DFT results

| Crystal | Symmetry | Case | Theory | Remark | Result | experiment |
|---|---|---|---|---|---|---|
| In2AlGaO6 | Cm | -1.5% biaxial strain in the (100) plane | PBEsol | - | cell length a 13.09 Å; cell parameter along the b axis 3.149 Å; lattice constant c 5.871 Å; theoretical density 5.894 g/cm^3; avg. NN distance r_NN 1.864 Å; shortest O nearest-neighbour distance 1.759 Å | - |
| Ni3CoSi4 | Pm | +3% uniaxial deformation along [010], cell otherwise fixed | PBEsol | - | N(E) within ~0.2 eV of E_F 0.293 states/eV per atom | - |
| V2TiHfN4 | P2/m | (001)-plane biaxial strain: +3% | MACE-MPA-0 (machine-learned potential) | - | average volume per atom 9.9 Å^3/atom | - |
| BiLiCs2I6 | P4/mmm | - | PBEsol | - | lowest Γ-point phonon frequency excluding acoustic modes (imaginary reported as negative) -37.99 cm⁻¹ | - |
| orthorhombic ScLaO3 | Pnma | - | WC | doubtful: it includes the strain energy of another functional's geometry | E − E(I4/mcm) -43.11 meV/atom | - |
| ZrCl | - | sheet, +0.8% biaxial strain in its plane | PBEsol | without LO-TO splitting | highest phonon wavenumber at q = 0 (without LO–TO splitting) 306 cm⁻¹ | - |
| In2SbAsSe3Te3 | - | nanosheet | PBE | - | E_vac − E_VBM 5.37 eV | - |
| Cr3ZrN4 | Cmmm | - | r²SCAN | doubtful | N(E) within ~0.2 eV of E_F 0.192 states/eV per atom; spin polarization near the Fermi level -5.86 % | - |
| TiMg2GeO6 | R3 | - | SevenNet-l3i5 (machine-learned potential) | without LO-TO splitting | highest phonon wavenumber at q = 0 (without LO–TO splitting) 676 cm⁻¹ | - |
| GeSb2SeTe3 | - | sheet | PBE0@PBE | doubtful: the step to a band edge, which was taken from another method's bands, may not hold here | theoretical minimum vertical band gap 1.691 eV | - |
| rock-salt YN | - | - | PBE | - | average volume per atom 14.7 Å^3/atom | volume 14.65 Å³/atom (diffraction) |
| NbSi2C3 | Imm2 | - | SevenNet-l3i5 (machine-learned potential) | without LO-TO splitting | highest phonon wavenumber at q = 0 (without LO–TO splitting) 723 cm⁻¹ | - |